| crystal | symmetry | case | experiment | method | remark | result |
|---|---|---|---|---|---|---|
| LaO₆Sc₂Y | I-42m | - | - | DFT (PBE) | doubtful: it includes the strain energy of another functional's geometry | formation energy -3.41 eV/atom |
| LaSn₃ | Pm-3m | constrained to the LaPb₃ lattice | - | DFT-LDA | doubtful | mean Fermi velocity 5.135 10⁵ m/s |
| FeNi₆Pt | Pmm2 | -1.5% biaxial strain in (001), no Poisson relaxation | - | DFT (PBE) | - | calculated band gap 0.00 eV |
| InO₆RbZr₂ | I-42m | at 4 GPa | - | TPSS | - | calculated band gap 1.86 eV |
| AgS₃W₃ | P6₃/m | - | - | PET-MAD-S 1.6 (machine-learned potential) | - | elastic constant C11 75.91 GPa; elastic constant C12 36.76 GPa; elastic constant C13 30.73 GPa; elastic constant C33 298.3 GPa; elastic constant C44 -13.25 GPa |
| orthorhombic MgSiN2 | Pna21 | +2.4% uniaxial strain along [010], other dimensions held | unstrained MgSiN2 (wurtzite-derived orthorhombic, Pna21): highest zone-centre phonon = 1026 cm⁻¹ (powder, Raman) | PET-OMat-S (machine-learned potential) | without LO-TO splitting | highest zone-center phonon frequency 914 cm-1 |
| ordered Cd₀.₅Zn₀.₅S₀.₅Se₀.₅ | P3m1 | -2.4% (0001) biaxial strain | - | DFT (PBE) | - | strain normal to the (0001) plane 1.679 % |
| ordered InSbSe₁.₅Te₁.₅ | - | nanosheet | - | DFT (PBEsol) | doubtful | work function 5.35 eV |
| WSi3O8 | C2 | -2% uniaxial strain along [001] | - | PET-OMAD-S (machine-learned potential) | - | volume 16.1 Å³/atom |
| ordered Ga₀.₆Al₀.₄As₀.₈Sb₀.₂ | R3m | +0.8% (0001) biaxial strain | - | DFT-LDA | doubtful: the gap is so narrow that the bands may be crossed or inverted | calculated smallest direct gap 0.030 eV |
| YAl3N4 | Cm | - | - | DFT (PBEsol) | - | mean distance from the Y site to its 4 nearest neighbours 2.156 Å |
| CoGe₄Ni₇Si₄ | Pm | +1% (010) biaxial strain | - | DFT (PBEsol) | - | density of states within about 0.4 eV of the Fermi level 0.301 states/eV per atom; energy relative to the unstrained cell 0.525 meV/atom; mean in-plane stress, positive in tension 0.573 GPa |